Computed values

Q: What does HSE06 give for tetragonal Ga5PAs4 [I-4m2] (under biaxial strain of +1.6% in the (001) plane, other dimensions fixed)?
A: The theoretical band gap is 1.22 eV.
Measurements on unstrained Ga5PAs4 (alloy, F-43m) find a band gap of 1.62 eV (300 K).

Q: What does r²SCAN give for Be3CdZn3Te7 [R3m]?
A: The mean electron effective mass is 0.17 electron masses.

Q: What does HISS give for Sc3Pb [P63/mmc]?
A: The lowest optical phonon at the zone centre (negative if imaginary) is 80.86 cm⁻¹.

Q: What does BEEF-vdW give for Pb3HgTe4 [Cmmm]?
A: The formation energy is -0.27 eV per atom.